Computed values

According to DFT-PBE, Mn4B3C (Amm2) has a magnetic moment per atom of 0.00 μ_B/atom.

At the DFT-r2SCAN level, K$_2$FeGeTe$_4$ (I$\bar{4}$2m, No. 121) shows an average volume per atom of 32.9 A^3/atom.

According to DFT-r2SCAN, CaRh2B (P6222) has an average volume per atom of 15.4 A^3/atom.

According to r2SCAN+U+rVV10, VTcCl$_6$ (vanadium technetium chloride) (P$\bar{1}$, No. 2) has a crystallographic density D$_x$ of 3.26 g cm⁻³.

According to DFT-r2SCAN, SrPt2As2 (I4/mmm) has a ΔH$_f$ of -0.74 eV/atom.

At the DFT-r2SCAN level, uranium trioxide (Pnma, No. 62) shows a shear modulus μ of 39 GPa and an E-modulus of 99 GPa.

According to DFT-PBE, BaLa2ZnS5 (I4/mcm) has a theoretical band gap of 1.48 eV.

At the DFT-HSE06 level, α-lithium nitride shows a theoretical band gap of 2.04 eV. Measurements on Li3N (P6/mmm) find a band gap of 2.18 eV (hexagonal alpha-Li3N, single crystal, optical measurement).